Pt5Ag3 (No. 166); BEEF-vdW; mean atomic volume 17 Å³ per atom
D88 Zr5Si3; r²SCAN; mean atomic volume 19 Å³ per atom [experimental value: volume 18.71 Å³/atom (diffraction)]
Mg15InSn15BP32 (No. 1); r2SCANh; mean atomic volume 24 Å³ per atom
Sr2Y2O5 (No. 63); r²SCAN; mean atomic volume 15 Å³ per atom
La3GaC (No. 62); PBEsol; mean atomic volume 26 Å³ per atom
Hg3Ti6N4 (No. 194); PBEsol; mean atomic volume 13 Å³ per atom
La3BiO6 (Ia-3); r²SCAN; mean atomic volume 18 Å³ per atom
ZnGe2 (No. 63); r²SCAN; mean atomic volume 21 Å³ per atom
Ag2HgSnTe2Se2 (No. 5); r2SCAN+rVV10; mean atomic volume 30 Å³ per atom
Y3TaPd12 (No. 123); r²SCAN; mean atomic volume 17 Å³ per atom
Li16BaLa7Al7SiO32 (No. 82); HSE06; mean atomic volume 11 Å³ per atom
Co8O9 (No. 156); r2SCAN+U; mean atomic volume 11 Å³ per atom
Ba3VSe5 (No. 62); r2SCAN+rVV10; mean atomic volume 31 Å³ per atom
MgZnAl4O8 (No. 160); r²SCAN; mean atomic volume 9 Å³ per atom
Mn2TiN3 (P-3m1); r²SCAN; mean atomic volume 10 Å³ per atom
Mg3Ga2Se6 (No. 5); r²SCAN; mean atomic volume 26 Å³ per atom
CuBe2AlO4 (No. 164); r²SCAN; mean atomic volume 8 Å³ per atom
MgBeI4 (I222); r2SCAN+rVV10; mean atomic volume 38 Å³ per atom
V9Ru3Au4 (No. 99); r²SCAN; mean atomic volume 14 Å³ per atom
Ge3Se4 (C2/m); r²SCAN; mean atomic volume 23 Å³ per atom
SbAs7S6 (Pm); r2SCAN+D4; mean atomic volume 28 Å³ per atom
Ba5O4 (No. 87); r²SCAN; mean atomic volume 24 Å³ per atom
Ge5SeS4 (No. 12); r²SCAN; mean atomic volume 20 Å³ per atom
Ba23Sr6CuO30 (P1); PBE0; mean atomic volume 20 Å³ per atom